First-principles data

compound; symmetry; system; theory; result; experiment
La₂MgNiO₆; #148; -; a learned potential, Reuss's bound at 300 K, on a structure that the potential relaxed and DFT didn't; K_R (300 K, MLIP) 162.1 GPa; -
InGeTe₃; #148; -; r2SCAN+rVV10; net magnetization 0.00 μ_B/atom; -
Ni₃Sn₄(201̄) surface; #12; ISPIN = 1; DFT (PBEsol); surface energy γ 1.13 J/m2; -
quaternary Heusler MnCoNiSn; F-43m; -; DFT (r2SCAN); net magnetization 1.50 μ_B/atom; saturation moment per atom = 1.2 μB (5 K, magnetisation isotherm to 50 kOe)
Li₆OsN₄; #137; -; DFT (r2SCAN); net magnetization 0.00 μ_B/atom; -
PbSc₃N₂(101̄2) surface; #194; -; DFT (PBEsol); surface energy γ 1.51 J/m2; -
Fe₃Co₄Si; #139; -; the RPA on formation and cohesion (on r2SCAN's orbitals); cohesive energy E_coh from ACFDT-RPA 4.44 eV atom⁻¹; -
RbZnBi; #194; -; the relaxation of a second structure type (r2SCAN+rVV10); "calculated E_g^KS(half-Heusler) − E_g^KS(initial phase) 0.00 eV; volumetric change ΔV/V on adopting the C1_b (half-Heusler) structure -9.1 %"; -
GeSi₂As₃; #12; -; rev-vdW-DF2; ΔH_f -0.06 eV atom⁻¹; -
W₃NiB₃; #63; -; DFT (r2SCAN); net magnetization 0.00 μ_B/atom; -
(CH7N4)(N2SO2F5); P-1; -; r2SCAN+rVV10; net magnetization 0.00 μ_B/atom; -
KCl₅(111) surface; #2; -; r2SCAN+rVV10; surface energy γ 0.14 J/m2; -
LiCaMgSiN₃(111̄) surface; #12; -; DFT (r2SCAN); surface energy γ 1.33 J/m2; -
beta-silver orthomolybdate; -; -; DFT (r2SCAN); ΔH_f -1.32 eV atom⁻¹; formation enthalpy = -840.6 kJ/mol (298.15 K)
Na₂TlBi; #225; -; r2SCAN+rVV10; cell volume per atom 27.3 Å³ per atom; -
inverse perovskite barium lithium hydride; -; -; diffusion Monte Carlo on cohesion (with LDA's fixed nodes, against r2SCAN); DMC correction to the cohesive energy 0.02 eV atom⁻¹; -
CoPt3O6; Cmmm; -; r2SCAN+U; mass density 10.99 g/cm³; -
Li2MnF5; C2/c; -; r2SCAN+U; "shear modulus 27 GPa; elastic modulus (E) 71 GPa"; -
Ru3Pt; P-6m2; -; PBEsol+DMFT at 600 K with a fixed double counting, paramagnetic; "paramagnetic DMFT band gap 0.0 eV; DMFT mass enhancement 1.12; Sommerfeld constant per formula unit calculated within DMFT 8.3 mJ/(mol K²); DMFT instantaneous local magnetic moment 1.589 μ_B; DMFT persistent local moment 0.10 μ_B"; -
Hf₄GaN₂; #63; -; DFT (r2SCAN); calculated band gap 0.00 eV; -
ScVO₃; #148; -; r2SCAN+U; "shear modulus 82 GPa; elastic modulus (E) 216 GPa"; -
NaTlS3; Cmc21; (010) surface; r2SCAN+rVV10; surface energy γ 0.35 J/m2; -
AgCrO4; P-1; -; r2SCAN+U; K_0 33 GPa; -
HfMnSb₂; #164; -; DFT (r2SCAN); ΔH_f -0.44 eV atom⁻¹; -